Simulation summary

Compound, Space group, System, Theory, Volume [Å³/atom], experiment
Co3Cu3Sn2, Pmm2, -, SevenNet-0 (machine-learned potential), 13.5, -
Ag3CuCo2Sn2, Amm2, uniaxially strained by -1.5% along [100], GGA-PBEsol, 15.5, -
LiHg3, P63/mmc, under biaxial strain of +1.2% in the (0001) plane, GGA-PBEsol, 20.3, -
anatase HfO2, I41/amd, -, GGA-PBEsol, 13.8, HfO2 (P21/c): volume 11.53 Å³/atom (diffraction)
Ca2MgMn3, Ama2, -, GGA-PBE, 21.6, -
Pb7GeO8, Cm, under biaxial strain of -2% in the (001) plane, rev-vdW-DF2, 18.2, -
MoSSe, P-6m2, -, rev-vdW-DF2, 19.1, -
HfZr, P-6m2, under biaxial strain of +2% in the (0001) plane, LDA, 21.7, -